First-principles data

- lutetium bromide (LuBr3) in R-3, No. 148: an optimally tuned hybrid (PBE-based) tuned short-range Hartree–Fock exchange fraction 44.9 %, quadratic spread of the Wannier function used to tune the functional 1.76 Å²
- barium mercury oxide (BaHgO2) in P6322, No. 182: r2SCANh atomic volume 21.1 Å3/atom; vs experimental value: volume 20.59 Å³/atom (diffraction)
- LiFe3C in Pm-3m: GGA-PBE maximum local magnetic moment 1.64 μB, spontaneous magnetization 1.09 T, abs(P(E_F)) 82 %, E(lowest non-FM order) − E(FM) 68 meV per magnetic atom
- rhenium pentafluoride (ReF5) in I4/m, No. 87: r²SCAN computed E_g^dir 1.26 eV
- Cu2Be in P4122, no spin: r²SCAN atomic volume 10.4 Å3/atom
- Ba2FeSbO6 in P4/mmm, No. 123: HSE enthalpy of formation -2.20 eV atom⁻¹
- Ca2BrClF2 in P4mm, No. 99: vdW-DF-cx atomic volume 18.1 Å3/atom
- MgMnInTe3 in P3m1: r2SCAN+rVV10 enthalpy of formation -0.63 eV atom⁻¹
- iron tantalum oxide (Fe3TaO6) in P1, No. 1: r2SCAN+U enthalpy of formation -2.13 eV atom⁻¹
- RbNb3O4F2 in C2, No. 5: r²SCAN computed E_g^dir 1.40 eV
- lutetium bismuth fluoride (LuBiF6) in Fm-3m, No. 225: r²SCAN enthalpy of formation -3.40 eV atom⁻¹
- lutetium gold germanide (LuAuGe) in F-43m, No. 216, compare: structure: GGA-PBEsol PBEsol equilibrium volume 21.41 Å3/atom, PBEsol formation energy -0.737 eV atom⁻¹; vs experimental value: LuAuGe (P63mc): volume 19.68 Å³/atom (diffraction)
- sodium hydroxide (NaOH) in I4/m, No. 87: GGA-PBE enthalpy of formation -1.30 eV atom⁻¹; vs experimental value: NaOH (rhombic, Cmcm): formation enthalpy -425 kJ/mol (298 K)
- InAlCm2O6 in P21/c, No. 14: r²SCAN modulus of elasticity in shear 81.3 GPa, modulus of elasticity in tension 213 GPa
- cadmium palladium fluoride (CdPdF4) in P21/c, No. 14: r²SCAN volumetric mass density 6.16 g/cm^3, energy above the convex hull of competing phases 20 meV/atom, atomisation energy per atom 3.38 eV atom⁻¹
- NiSiAs in P21/c, No. 14: r²SCAN atomic volume 14.7 Å3/atom